Simulation summary

hybrid DFT (HSE06) gives Ga2AlN3 (#119) ((110) plane strained biaxially by -2.25%, remaining dimensions unchanged) a calculated band gap of 4.08 eV. As measured, Ga2AlN3 (alloy, P63mc) has a band gap of 4.09 eV (film, photoluminescence peak).
SevenNet-0 (machine-learned potential) predicts that Pt2B (P63/mmc) (remark: doubtful: it relaxed to a cell whose proportions differ from the given one's by over 8%) has a formation enthalpy of -0.25 eV atom⁻¹.
TM predicts that Ti2Se (#194) has a DOS near EF (about ±0.2 eV) of 0.589 states/eV per atom.
SevenNet-l3i5 (machine-learned potential) predicts that Ni5Pb (Cmmm) (on the lattice of Ni5Ge) has a wavenumber of the lowest-lying optical phonon at the Brillouin zone centre (negative if imaginary) of 98.26 cm^-1.
hybrid DFT (HSE06) predicts that YPdCd4 (#216) has a wavenumber of the lowest-lying optical phonon at the Brillouin zone centre (negative if imaginary) of -37.88 cm^-1.
DFT (r2SCAN) gives K3Sc3TeSe5 (#8) (remark: doubtful) a conduction-band effective mass of 0.71 m_e.
DFT (LDA) predicts that Al3P2Sb (#119) (+1% (001) biaxial strain) has an E_strained − E_unstrained of 1.481 meV per atom and a direction-averaged in-plane stress σip (positive for tension) of 1.079 GPa.
DFT-PBEsol predicts that Na2O (#225) (remark: without LO-TO splitting) has a highest optical phonon frequency at Γ of 281 cm^-1.
N12-SX gives SrMg2P2 (#164) (uniaxially strained by +1.6% along [0001]) a calculated Eg (direct) of 2.964 eV, an E_strained − E_unstrained of 1.736 meV per atom and a σ (uniaxial, tension positive) of 1.583 GPa.
MACE-MPA-0 (machine-learned potential) gives KRb3Pd2H4 (#38) a formation enthalpy of -0.26 eV atom⁻¹.
DFT (r2SCAN) gives MgGa4O7 (#15) (remark: without LO-TO splitting) a highest optical phonon frequency at Γ of 798 cm^-1.
PET-OMAD-S (machine-learned potential) gives Au2InPd2Sb (#115) an elastic tensor component C11 of 109.3 GPa, an elastic tensor component C12 of 129.9 GPa, an elastic tensor component C13 of 95.88 GPa, an elastic tensor component C33 of 152.3 GPa and an elastic tensor component C44 of 32.26 GPa.